Simulation summary

| formula | space group | case | functional | remark | result | measured |
|---|---|---|---|---|---|---|
| MnNi₆Cd | P6̄m2 | - | PET-OMat-S (machine-learned potential) | - | volume 12.2 A^3/atom | - |
| YAgCuSn | F-43m | - | optPBE-vdW | - | E_form -0.35 eV per atom | - |
| nickel thioindate | I4̄ | - | HSE12 | - | net magnetic moment μ 0.29 μB/atom | - |
| Ag2CuRu2 | I4/mmm | - | LDA | - | density of states within about 0.2 eV of the Fermi energy 0.730 states/eV per atom | - |
| PbSn₂HgSe₄ | Imma | Imma atomic arrangement with 62% mixed pairs | LDA | doubtful | density of states within about 0.4 eV of the Fermi energy 0.284 states/eV per atom | - |
| In₄Se₅S₃ | Cm | Cm atomic arrangement with 33% mixed pairs | HSE06+D3 | - | computed bandgap energy 1.02 eV | - |
| γ-gallium monoselenide | - | under uniaxial strain of +2.4% in the [11̄00] direction, other dimensions fixed | HSE06+D3 | - | computed bandgap energy 1.63 eV | unstrained GaSe (R3m): band gap = 2.1 eV (Photoluminescence) |
| FeCo5Al4 | P4/mmm | at 15 GPa | PBEsol+DMFT | - | largest long-lived d-shell local moment in the paramagnetic state 2.415 μ_B; maximum equal-time d-shell moment 2.672 μ_B | - |
| HfTi₃Si₂ | Fmm2 | - | LDA | - | density of states within about 0.2 eV of the Fermi energy 0.533 states/eV per atom | - |
| C₂₈H₂₄N₂O₄S₄ | P1̄ | at p = 2 GPa | PET-MAD-S 1.6+D3(BJ) (machine-learned potential) | - | volume 9.1 A^3/atom | C28H24N2O4S4 (P-1) at ambient pressure: volume = 10.78 Å³/atom (296 K, diffraction) |
| CoZn6Pd | P4/mmm | at 5 GPa | PBEsol+DMFT | - | computed bandgap energy 0.00 eV | - |
| MgMoN₂ | P6₃/mmc | biaxial ε∥ = +1.5%, (0001) plane | PBEsol | - | volume 9.8 A^3/atom | unstrained MgMoN2 (P63/mmc): volume = 9.68 Å³/atom (298 K, diffraction) |
| AZTS | I4̄2m | - | M11 | - | computed bandgap energy 5.95 eV | - |
| Hf₃WO₈ | P4̄m2 | - | TPSS | - | density of states within about 0.4 eV of the Fermi energy 0.314 states/eV per atom | - |
| PNbO₄ | C2/c | - | LDA | - | computed bandgap energy 1.98 eV | - |
| Fe₁₃Ge₃ | Pm3̄m | (001) biaxial strain, ε∥ = +1.5%, ε⊥ = 0 | PBEsol | - | avg. NN distance rNN 2.449 angstrom; shortest Fe nearest-neighbour distance 2.437 angstrom; maximum distance from Fe to its first-shell neighbors 2.485 angstrom | - |
| Ba₃SrPd₄Te₄ | C2 | biaxial ε∥ = -0.75%, (010) plane | HSE06 | - | computed bandgap energy 1.02 eV | - |
| K2Au2TiSe4 | C222 | on the lattice of K2Ag2TiSe4 | HSE06 | - | lowest photon energy hν with α ≥ 10 μm⁻¹ 2.667 eV; R(589 nm) 21.97 %; n(589 nm) 2.764; optical constant k at λ = 589 nm 0.005; n(193 nm) 1.859; optical constant k at λ = 193 nm 1.200 | - |
| ZrPt₆Ag | P4/mmm | - | EAM (force field) | - | GH 29.75 GPa; modulus of elasticity (Hill average) 84.77 GPa; single-crystal elastic constant C11 206.7 GPa; single-crystal elastic constant C12 172.2 GPa; single-crystal elastic constant C13 178.6 GPa; single-crystal elastic constant C33 228.8 GPa | - |
| Ga3Al2P4As | R3m | +1% biaxial strain in the (0001) plane | PBEsol | - | volume 21.0 A^3/atom | - |
| Ge₃C₄ | C2/m | - | PET-OMAD-S (machine-learned potential) | - | volume 11.0 A^3/atom | - |
| CsRb3S2 | P-4m2 | - | SevenNet-0 (machine-learned potential) | - | E_form -1.02 eV per atom | - |
| CdZn4Se3Te2 | Cm | - | r²SCAN | - | volume 26.1 A^3/atom | - |
| Hf2NbS3Te3 | P3m1 | -2% biaxial strain in the (0001) plane | HSE06+D3(BJ) | - | computed bandgap energy 0.00 eV | - |